Simulation summary

PbCdI4 (P3m1), +2.4% biaxial strain in the (0001) plane; LDA; lowest optical phonon at the zone centre (negative if imaginary) 16.95 cm⁻¹
Sr2HfMnO6 (I4/m, #87); r2SCAN; net moment 0.30 μB/atom
ordered Hf0.5Ti0.5O2 (I4_1md, #109), +1.5% biaxial strain in the (001) plane; SevenNet-0 (machine-learned potential); volume 12.0 Å³/atom
titanium orthosilicate (I-4, #82), +1% biaxial strain in the (110) plane; PBE (remark: doubtful); hole mass (harmonic mean over directions) 1.671 m_e
Nd2FeO4 (I4/mmm); CHGNet 0.3.0 (machine-learned potential); volume 13.7 Å³/atom
K2RbBiCl6 (Fm-3m, #225); HSE06; calculated smallest direct gap 4.937 eV
ordered AlAs0.875Sb0.125 (Pm, #6), +2% biaxial strain in the (001) plane; PBEsol; longest distance from Sb to its first shell of neighbours 2.653 Å; strain normal to the (001) plane -1.682 %
Sc3InGa2N6 (Cm, #8), +1.5% biaxial strain in the (001) plane; HSE06+D3(BJ); calculated smallest direct gap 2.544 eV
rocksalt hafnium mononitride, -1.5% biaxial strain in the (001) plane; r2SCAN; calculated band gap 0.00 eV; vs measured: unstrained HfN (Fm-3m): band gap = 0 eV (a metal, no gap)
SnGeSe2, sheet, +4.8% biaxial strain in its plane; PBEsol; mean electron mass 0.28 m_e
Mg4HfSiO8 (F-43m, #216); PBEsol; lowest optical phonon at the zone centre (negative if imaginary) 148.0 cm⁻¹; mean electronic relative permittivity 3.399; long-wavelength refractive index (mean over directions) 1.844; birefringence (extraordinary less ordinary index) 0.000
Cu2ZnV3O8 (C2/m, #12); PBE+U; lattice constant a 10.38 Å; lattice constant b 5.952 Å; lattice constant c 5.987 Å; β of the conventional cell 123.7 °
ordered Ga0.5Al0.5N (P3m1, #156), -1% uniaxial strain along [0001]; LDA; hole mass (harmonic mean over directions) 0.702 m_e; energy relative to the unstrained cell 1.198 meV/atom; uniaxial stress, positive in tension -3.589 GPa
zincblende Si0.5Sn0.5; GFN1-xTB (tight binding) (remark: without LO-TO splitting); top optical phonon 360 cm-1
TiWCoAl (Pmmm, #47); PET-OMat-S (machine-learned potential); lowest optical phonon at the zone centre (negative if imaginary) 91.35 cm⁻¹
AlBN2 (P-62m, #189); rev-vdW-DF2; calculated smallest direct gap 2.655 eV